Calculated properties

Compound; Symmetry; System; expt.; Method; Result
P1 Te1 U1; I4/mmm; -; ordered moment = 1.44 μB (for U, 4.2 K, neutron powder diffraction); HSE03; largest spin moment on one atom 2.158 μB
Mn2CoSi3; Cmmm; +1.5% uniaxial strain along [100]; -; r2SCAN; "largest spin moment on one atom 2.222 μB; uniaxial stress, positive in tension 3.933 GPa"
C12H24MnN6O2S4; P21/c; -; -; Hartree-Fock; largest spin moment on one atom 4.584 μB
C4H12Br4CuN2; C2/c; at 12 GPa; -; PBEsol+D3(BJ); largest spin moment on one atom 0.390 μB